First-principles data

TaNbAsP (Pc) | PBE | cell volume per atom: 17 Å3/atom
W3PdGe2Si3 (Fmm2) | PET-MAD-S 1.6 (machine-learned potential) | cell volume per atom: 14 Å3/atom
Mg2SnPBr3 (P4/mmm) | PBEsol | cell volume per atom: 25 Å3/atom
WMoSeTe3 (P21/m) | r²SCAN+rVV10 | cell volume per atom: 25 Å3/atom
Ti8Al2C3N3 (P3m1) | GFN1-xTB (tight binding) (remark: doubtful: the cell isn't fully relaxed) | cell volume per atom: 11 Å3/atom
Sn2S3Te (Imm2) | PBE | cell volume per atom: 27 Å3/atom
MoPt2-type VPt2 (Immm) | PET-OMAD-S (machine-learned potential) | cell volume per atom: 14 Å3/atom; vs experiment: volume 14.39 Å³/atom (diffraction)
In3GaTe2SeS (Cm) | r²SCAN+D3(BJ) | cell volume per atom: 31 Å3/atom
Cd3Hg2STe4 (Cm) | LDA | cell volume per atom: 32 Å3/atom
β-Ta2N | CHGNet 0.3.0 (machine-learned potential) | cell volume per atom: 13 Å3/atom
zinc blende SnC | PBE | cell volume per atom: 17 Å3/atom
YRh5 (P6/mmm) | PBEsol | cell volume per atom: 16 Å3/atom; vs experiment: volume 16.38 Å³/atom (diffraction)
GeSb2Se2Te2 (R3m) | LDA | cell volume per atom: 27 Å3/atom
SnPtS2Se2 (Pm) | PBE+D3(BJ) | cell volume per atom: 21 Å3/atom
Sr2CaMgC4O12 (Pm) | SevenNet-l3i5 (machine-learned potential) | cell volume per atom: 12 Å3/atom
Sb3GaSe4Te2 (Cm) | LDA | cell volume per atom: 26 Å3/atom
δ-TaNi3 | PBEsol | cell volume per atom: 12 Å3/atom; vs experiment: volume 12.34 Å³/atom (diffraction)
face-centered cubic Ru | PET-MAD-S 1.6 (machine-learned potential) | cell volume per atom: 14 Å3/atom; vs experiment: Ru (P63/mmc): volume 13.55 Å³/atom (diffraction)
AlInGaAs3 (Cc) | PBEsol | cell volume per atom: 24 Å3/atom
Pd2Pt2Al3Ge (P1) | MACE-MPA-0 (machine-learned potential) | cell volume per atom: 15 Å3/atom
IrCo4 (C2/m) | SevenNet-l3i5 (machine-learned potential) | cell volume per atom: 12 Å3/atom
antiperovskite Co3InN | SevenNet-l3i5 (machine-learned potential) | cell volume per atom: 11 Å3/atom
HfWO4 (Cmmm) | CHGNet 0.3.0 (machine-learned potential) (remark: doubtful: it relaxed to a cell whose proportions differ from the given one's by over 8%) | cell volume per atom: 13 Å3/atom
ScInN2 (R-3m) | PBEsol | cell volume per atom: 12 Å3/atom